Q: What does HSE06@PBE give for Sn2S3Se (Cm, no. 8)?
A: The calculated bandgap energy is 1.79 eV.

Q: What does DFT-PBEsol give for a (001) film of RhPt2 (about 12 Å thick, with Pd for the outermost Pt)?
A: The calculated bandgap energy is 0.00 eV.

Task: estimate the r²SCAN+SOC result for a (110) slab of Ba2ZnIn (Fm-3m, no. 225) (d_slab = 5.8 Å).
Answer: calculated bandgap energy 0.00 eV

Q: What does HSE12s give for a (010) slab of BaLaCuS3 (P2_1/m, no. 11) (d_slab = 6.1 Å)?
A: The calculated bandgap energy is 1.94 eV.

Q: What does vdW-DF2 give for a (11-20) slab of Ti3NiS6 (R-3, no. 148) (d_slab = 8.6 Å)?
A: The calculated bandgap energy is 0.00 eV.
As measured, bulk Ni0.3333TiS2 (alloy) has a band gap of 0 eV (a metal, no gap).

Task: estimate the r²SCAN+SOC result for a (100) slab of SrY4Se5 (C2/m, no. 12) (d_slab = 11.8 Å).
Answer: calculated bandgap energy 0.00 eV

Q: What does DFT-r2SCAN give for Zr3RhGa5 (P-62m, no. 189)?
A: The calculated bandgap energy is 0.00 eV.

Task: estimate the HSE12s result for MgTiAu4 (P4/mmm).
Answer: calculated bandgap energy 0.00 eV

Q: What does DFT (LDA) give for the (10-10) surface of Cs2SnCl6 (P-3m1) (12.5 Å film)?
A: The calculated bandgap energy is 2.64 eV.
In the lab, bulk Cs2SnCl6 (cubic vacancy-ordered double perovskite, Fm-3m) shows an optical gap of 3.97 eV (powder, UV-visible reflectance/absorption).

Q: What does DFT-HSE06 give for UNi4Pt (R3m, no. 160)?
A: The calculated bandgap energy is 0.00 eV.

Q: What does MS0 give for a sheet of HfNbSnS6 (P312) (1 layer)?
A: The calculated bandgap energy is 0.00 eV.

Q: What does vdW-DF3-opt2 give for Pt3Se4Te2 (Cm, no. 8)?
A: The calculated bandgap energy is 0.00 eV.